| formula | symmetry | case | theory | V/N [Å³ per atom] | experiment |
|---|---|---|---|---|---|
| K2InF5 | P4/mmm | - | LDA | 18 | - |
| ordered Mg0.25Hg0.75S | P-4m2 | - | PET-MAD-S 1.6 (machine-learned potential) | 25 | - |
| CaMg2P2 | P-3m1 | uniaxial [0001] strain of -2.4% | PBEsol+D3(BJ) | 20 | - |
| Mo2CuRh | I4/mmm | - | r²SCAN | 14 | - |
| RaAlInTe4 | I222 | -1.2% uniaxial strain along [100] | r²SCAN+rVV10 | 38 | - |
| BaCaBiH | P-6m2 | - | PBEsol | 28 | - |
| Sr2LaAgF8 | I4/mmm | - | PET-MAD-S 1.6+D3(BJ) (machine-learned potential) | 16 | - |
| CaSn2 | P-3m1 | - | PET-OMat-S (machine-learned potential) | 31 | - |
| Li2BaSrP2 | Imm2 | - | LDA | 23 | - |
| ZrAuAl | F-43m | - | EAM (force field) | 23 | - |
| CdPbF6 | R-3 | - | OFR2 | 15 | - |
| V2Al | Cmcm | under biaxial strain of +1% in the (010) plane | GAM | 14 | - |
| TaP2 | P-1 | - | MACE-MPA-0 (machine-learned potential) | 16 | - |
| Sc2SbBi | P6_3/mmc | pressure: 4 GPa | optB86b-vdW | 25 | - |
| AgIn2 | Fm-3m | - | LDA | 22 | AgIn2 (I4/mcm): volume = 22.17 Å³/atom (diffraction) |
| B2 MnRh | - | under biaxial strain of +2.4% in the (110) plane | CHGNet 0.3.0 (machine-learned potential) | 14 | unstrained MnRh (Pm-3m): volume = 14.20 Å³/atom (diffraction) |